First-principles data

Calculations on cubic strontium titanate in Pm-3m (biaxially strained by -3% in the (111) plane, cell otherwise fixed) with PBEsol yield a lowest q = 0 optical phonon frequency ν_opt (minus sign if imaginary) of 102.4 1/cm. Calculations on a 2D sheet of Bi2InSbTe6 with PBEsol (remark: doubtful) yield an ionisation energy of 5.19 eV. With r2SCAN, we obtain for zinc-blende gallium bismuthide (ε_biax = -1% in the (110) plane) an electronic density of states near the Fermi level (within about 0.2 eV) of 0.073 states/eV per atom. Calculations on ZnNi2O4 in Fd-3m with PBEsol yield a largest on-site spin moment of 0.748 Bohr magnetons. With LDA, we obtain for trigonal SnHf3O8 in P3m1 (ε_biax = +1.6% in the (0001) plane) an average of the two in-plane principal stresses (tension taken as positive) of 1.438 GPa. Calculations on orthorhombic RuCo2Ni in Pmm2 with revPBE yield a magnetic moment of 1.02 μB/atom. With PET-OMat-S (machine-learned potential), we obtain for Ta5Al2C3 in R-3m a Voigt–Reuss–Hill shear modulus of 124.6 GPa, an E_VRH of 310.7 GPa, an elastic tensor component C11 of 354.8 GPa, an elastic tensor component C12 of 111.8 GPa, an elastic tensor component C13 of 145.0 GPa and an elastic tensor component C33 of 329.4 GPa. Calculations on cubic Rb2AuGaCl6 in Fm-3m with HSE03 yield a calculated smallest direct gap of 0.209 eV. Calculations on trigonal Sn2GeSe3 in P-3m1 with PET-OMAD-S (machine-learned potential) yield a mean atomic volume of 24.6 Å3/atom. With MACE-MPA-0 (machine-learned potential), we obtain for tetragonal CaNbO2S in P4/mmm a B_0 of 140 GPa. Calculations on 2H-tungsten diselenide (ε_biax = +1.5% in the (0001) plane) with rev-vdW-DF2 yield a unit-cell parameter a of 3.352 Å, a unit-cell edge length c of 13.01 Å, a density of 8.969 g/cm3, an avg. NN distance r_NN of 2.556 Å, a minimum distance from W to its nearest neighbors of 2.556 Å and a largest W–ligand distance in the first coordination shell of 2.556 Å. In the lab, unstrained WSe2 (P63/mmc) shows a = 3.277, c = 12.947 Å (X-ray diffraction). In the lab, unstrained WSe2 (hexagonal, P63/mmc) shows a density of 9 g/cm³. With r2SCAN, we obtain for ScTiN2 in Pmmn an electronic density of states near the Fermi level (within about 0.2 eV) of 0.307 states/eV per atom.